Simulation summary

Calculations on Ca₂AgTaO₆ (space group P2₁/m) with r2SCAN yield a formation energy of -2.50 eV per atom.
Calculations on Cu₂HgSiTe₂Se₂ (space group C2) with r²SCAN+rVV10 yield a formation energy of -0.22 eV per atom.
Calculations on ordered Hf₀.₅Ti₀.₅O₂ (space group P1̄) with r2SCAN yield a formation energy of -3.55 eV per atom. Experimentally, HfTiO4 (orthorhombic alpha-PbO2 type, disordered, Pbcn) has a formation enthalpy of -2034 kJ/mol (powder, 298 K, oxide-melt solution calorimetry with tabulated oxide enthalpies).
With r2SCAN, we obtain for Ti₃CdC₂ MAX phase a formation energy of -0.79 eV per atom.
Calculations on Sc₁₀Ga₃Sb₃ (space group Amm2) with r2SCAN yield a formation energy of -0.81 eV per atom.
Calculations on CdGeN₂ (space group I4̄2d) with r2SCAN yield a formation energy of -0.10 eV per atom.
Calculations on scheelite-type ThGeO₄ with r2SCAN yield a formation energy of -3.01 eV per atom.
With r²SCAN+rVV10, we obtain for Li₂ZrN₂ (space group P3̄m1) a formation energy of -1.36 eV per atom.
With r2SCAN, we obtain for Ti₇MoN₈ (space group Fm3̄m) a formation energy of -1.74 eV per atom.
With PBEsol, we obtain for Zr₂As₃Se (space group P4mm) a formation energy of -1.03 eV per atom.
Calculations on Fe2Co5Ni5 (space group P4/mmm) with r2SCAN yield a formation energy of -0.04 eV per atom.
Calculations on Au₂SnO₃ (space group P2₁2₁2₁) with r2SCAN yield a formation energy of -0.55 eV per atom.